DFT results

compound, space group, case, theory, remark, result, measured
GaAl₂Sb₂As, #44, under biaxial strain of +0.5% in the (001) plane, CHGNet 0.3.0 (machine-learned potential), -, cell volume per atom 28 Å³ per atom, -
hafnium zirconium titanium selenide HfZrTi₂Se₈, #25, -, GFN1-xTB (tight binding), "doubtful: the average over energy may be far from the value at the Fermi level itself, and can even change the other way", "near-Fermi-level density of states (DOS, window half-width ≈ 0.4 eV) 0.935 states/eV per atom", -
NbWS₂Se₂, #187, under biaxial strain of +3% in the (0001) plane, r2SCAN, -, "near-Fermi-level density of states (DOS, window half-width ≈ 0.2 eV) 0.434 states/eV per atom", -
Mn-Co-Ni compound MnCo₄Ni₃, #115, "ε_[001] = +1%, uniaxial", PBE, -, net magnetic moment μ 1.5 Bohr magnetons per atom, -
MnRuAs, P-62m, -, SevenNet-l3i5 (machine-learned potential), -, cell volume per atom 15 Å³ per atom, volume 14.76 Å³/atom (diffraction)
1T-HfSe₂, -, under +1.2% shear between [112̄0] and [0001], r2SCAN+rVV10, doubtful, electron effective mass 0.44 m_0, -
SrCd3O4, Pm-3m, -, r2SCAN+rVV10, -, formation energy per atom -1.7 eV per atom, -
Co-Cu-Al compound CoCu₉Al₂, #164, P = 2.5 GPa, LDA (VWN), -, calculated band-gap energy 0.0 eV, -
cadmium mercury zinc telluride Cd₂HgZnTe₄, #8, -, optB86b-vdW, -, calculated band-gap energy 0.0 eV, -
ScGe2SbS5, -, "sheet, -2% biaxial strain in its plane", PBEsol, doubtful, EA 5.6 eV, -
InGa₂As₂Bi, #156, -, LDA, doubtful: it includes the strain energy of another functional's geometry, formation energy per atom -0.1 eV per atom, -
AgAuB₄C₄, #10, -, PBE, -, "near-Fermi-level density of states (DOS, window half-width ≈ 0.2 eV) 0.253 states/eV per atom", -